Calculated properties

orthorhombic InCuO in Cmme, #67 / r2SCAN meta-GGA (remark: doubtful: the average over energy may be far from the value at the Fermi level itself, and can even change the other way) / N(E) within ~0.4 eV of E$_F$ 0.138 states/eV per atom
TaSe$_2$, free-standing 2D crystal, uniaxial strain of +1.5% parallel to the shortest primitive vector / DFT-LDA / N(E) within ~0.2 eV of E$_F$ 0.787 states/eV per atom / energy difference ΔE with respect to the unstrained lattice 2.008 meV atom⁻¹ / uniaxial stress (tension positive) 1.317 N/m
monoclinic Ga$_4$Al$_3$N$_4$Sb$_3$ in Cm, #8 / MACE-MPA-0 (machine-learned potential) (remark: doubtful: it relaxed to a cell whose proportions differ from the given one's by over 8%) / lowest optical phonon frequency at Γ (imaginary shown as negative) 40.03 cm-1
Zr2TaMoC4 in C2/m / PET-OMat-S (machine-learned potential) / volume 11.8 Å³/atom
rhombohedral CeB$_3$C$_3$ in R3m, #160, under biaxial strain of +3% in the (0001) plane, other dimensions fixed / r2SCAN meta-GGA / total magnetic moment per atom 0.13 Bohr magnetons per atom
rhombohedral In$_3$Ga$_2$N$_4$As in R3m, #160 / MACE-MPA-0 (machine-learned potential) / B$_0$ 97 GPa
cubic NiCu in Pm-3m, #221 / DFT (PBEsol) / total magnetic moment per atom 0.11 Bohr magnetons per atom
tetragonal Ti$_3$Al$_5$ in P4/mmm, #123 / DFT (PBE) / volume 16.0 Å³/atom
InGaS$_2$, free-standing 2D crystal / rSCAN (remark: doubtful) / valence band maximum below the vacuum level 6.51 eV
SiP2O7 in P63/m, +1% biaxial strain in the (0001) plane / PET-OMAD-S (machine-learned potential) / energy difference ΔE with respect to the unstrained lattice 1.052 meV atom⁻¹ / mean in-plane stress (negative in compression) 1.415 GPa
hexagonal BaScIr$_6$Si$_4$ in P6/mmm, #191, pressurized to 12 GPa / PET-OMat-S (machine-learned potential) / volume 16.0 Å³/atom
tetragonal Sr$_3$HfZrO$_7$ in I4mm, #107 / DFT (PBEsol) / volume 14.6 Å³/atom
Y3TaO7 in Cmcm, on the lattice of Sc3TaO7 / DFT (PBEsol) / calculated band gap 3.24 eV
Ru, -0.5% equibiaxial strain in (0001) / optB88-vdW / lowest optical phonon frequency at Γ (imaginary shown as negative) 186.3 cm-1
AcCl3 in P63/m / DFT (PBEsol) / lowest optical phonon frequency at Γ (imaginary shown as negative) 64.85 cm-1 / ε$_∞$ (isotropic average) 3.528 / mean long-wavelength refractive index 1.878 / refractive index difference n$_e$ − n$_o$ 0.075
tetragonal NaGe$_5$ in P-42$_1$m, #113 / PET-OMat-S (machine-learned potential) / Voigt–Reuss–Hill shear modulus 27.66 GPa / polycrystalline Young's modulus (Hill) 69.17 GPa / C$_{11}$ 84.92 GPa / C$_{12}$ 39.96 GPa / C$_{13}$ 21.99 GPa / C$_{33}$ 80.56 GPa
hexagonal VCrS$_4$ in P-6m2, #187 / rVV10 / total magnetic moment per atom 0.14 Bohr magnetons per atom
monoclinic La$_2$MnPtO$_6$ in P2$_1$/c, #14 / PBE+U / total magnetic moment per atom 0.00 Bohr magnetons per atom
monoclinic Ge$_2$Bi$_2$Te$_5$ in Cm, #8, under biaxial strain of -2.4% in the (001) plane, other dimensions fixed / HSE06@PBE (remark: doubtful: the k-points may have missed a band edge, or a crossing of bands) / calculated band gap 0.45 eV
cubic Ga$_3$AlN$_4$ in P-43m, #215, +2% equibiaxial strain in (110) / DFT (PBE) / calculated band gap 1.71 eV [expt.: Ga3AlN4 (alloy, P63mc): band gap = 3.95 eV (film, 106 nm, 300 K, spectroscopic ellipsometry)]
Sc3GaN4 in Cmmm / PBE0 / calculated band gap 2.21 eV
trigonal TaW$_2$MoN$_4$ in P3m1, #156, +2.4% equibiaxial strain in (0001) / DFT (PBEsol) / ε$_{zz}$ (z normal to the (0001) plane) -2.137 %
In$_3$Al$_2$GaS$_6$, free-standing 2D crystal / DFT (PBEsol) / calculated band gap 2.12 eV
monoclinic Ni$_2$PdCuSn$_4$ in P2/m, #10 / DFT (PBE) / N(E) within ~0.2 eV of E$_F$ 0.455 states/eV per atom
trigonal Sn$_4$Si$_4$C$_5$Ge$_3$ in P3m1, #156, -1.2% equibiaxial strain in (0001) / rev-vdW-DF2 / N(E) within ~0.4 eV of E$_F$ 0.155 states/eV per atom / energy difference ΔE with respect to the unstrained lattice 3.860 meV atom⁻¹ / mean in-plane stress (negative in compression) -2.853 GPa
tetragonal WGeSi in I4mm, #107, -3.6% uniaxial deformation along [110], cell otherwise fixed / PET-OMat-S (machine-learned potential) / energy difference ΔE with respect to the unstrained lattice 26.59 meV atom⁻¹ / applied uniaxial stress (σ > 0 for tension) -17.19 GPa
Ga5AlSb6 in Cm / SevenNet-0 (machine-learned potential) / formation energy from the elements -0.15 eV per atom
cubic fluorite SnO$_2$ / DFT (PBEsol) / volume 11.6 Å³/atom [expt.: SnO2 (P42/mnm): volume = 11.91 Å³/atom (diffraction)]
hexagonal Pd$_2$Si in P6$_3$/mmc, #194, pressurized to 20 GPa / r2SCAN meta-GGA / N(E) within ~0.2 eV of E$_F$ 0.373 states/eV per atom
tetragonal MgLa$_6$Al in P4/mmm, #123 / DFT (PBEsol) / volume 30.3 Å³/atom
hexagonal KMnCO$_3$F in P-6m2, #187 / DFT-LDA (remark: not the ground state) / formation energy from the elements -1.89 eV per atom
trigonal In$_2$Ga$_6$Te$_3$Se$_5$ in P3m1, #156 / r²SCAN+D3(BJ) / volume 28.0 Å³/atom